Simulation summary

MoSi₄C₅ in P3m1, No. 156, +1.6% uniaxial strain along [11-20] by PBEsol => calculated Eg 0.00 eV
MgZnS₂ in R-3m, No. 166, on the lattice of MgZnSe2 by PBE => calculated Eg 0.98 eV
Sn₃Ge₃Si₂ in P3m1, No. 156, at 1.5 GPa by PBEsol => calculated Eg 0.00 eV
LaN3O6 in R3m, -1.2% biaxial strain in the (0001) plane by B3LYP => calculated Eg 4.45 eV
α-WB in I41/amd, -1.5% uniaxial strain along [001] by PBEsol => calculated Eg 0.00 eV; vs lab value: unstrained WB (I41/amd): band gap 0 eV (a metal, no gap)
Na₄SnS₄ in P-42₁c, No. 114, -1% uniaxial strain along [110] by HSE06@PBE => calculated Eg 3.04 eV; vs lab value: unstrained Na4SnS4 (tetragonal, second modification): band gap 3.25 eV
VO₂(B) in C2/m, No. 12, -2% uniaxial strain along [100] by vdW-DF-cx => calculated Eg 0.00 eV; vs lab value: VO2 (C2/m): band gap 0.6 eV (give or take 0.1, in a phase that strain holds, at an unstated temperature, by infrared spectroscopy and ellipsometry, on a twinned crystal)
RhCd₂ in P4/mmm, No. 123, -0.8% biaxial strain in the (001) plane by r2SCAN => calculated Eg 0.00 eV
InAlBi₂ in Pmm2, No. 25, on the lattice of InAlSb2 by RPBE => calculated Eg 0.00 eV
MgSnSTe in P4/mmm, No. 123, at 2 GPa by PBEsol => calculated Eg 0.00 eV
PdAuSn₂ in P-3m1, No. 164, -1.5% uniaxial strain along [0001] by PBE => calculated Eg 0.00 eV
Hg₂SSe in P-4m2, No. 115, +1% uniaxial strain along [001], other dimensions held by WC => calculated Eg 0.00 eV
PbP, 2D sheet by PBEsol+D3 => calculated Eg 0.67 eV
cubic AlLaO3 in Pm-3m, +1% uniaxial strain along [110] by PBE0@PBE => calculated Eg 5.73 eV; vs lab value: unstrained AlLaO3 (amorphous): band gap 5.6 eV
GeSiO₄ in Cmmm, No. 65, -0.75% uniaxial strain along [100] by GW (G₀W₀@PBE) => calculated Eg 5.60 eV
NaAu₃Se₂ in P-3m1, No. 164 by vdW-DF-cx => calculated Eg 0.72 eV
Ge₃C₅ in P-43m, No. 215, on the lattice of Si3C5 by LAK => calculated Eg 1.95 eV
Hf₂ZrCN₂ in Imm2, No. 44 by PBEsol => calculated Eg 0.00 eV
NbZrN₂ in P3m1, No. 156, +0.75% shear strain between [0001] and [1-100] by r²SCAN+rVV10 => calculated Eg 0.00 eV
Sn3GeO4 in Cm by r²SCAN0 => calculated Eg 3.11 eV
GeO₂ in I-4m2, No. 119 by PBEsol+D3(BJ) => calculated Eg 3.73 eV; vs lab value: GeO2 (rutile, P42/mnm): optical gap 5.35 eV (direct-allowed transition)
SnF₂Br₂ in Cmmm, No. 65, +2.4% biaxial strain in the (010) plane by HSE06 => calculated Eg 2.63 eV
Mn2CuAl in Pmmm, +2.25% shear strain between [010] and [100] by LDA => calculated Eg 0.00 eV
Mg₃Sn₂O₅ in Immm, No. 71 by HSE06 (remark: doubtful: the step to a band edge, which was taken from another method's bands, may not hold here) => calculated Eg 0.00 eV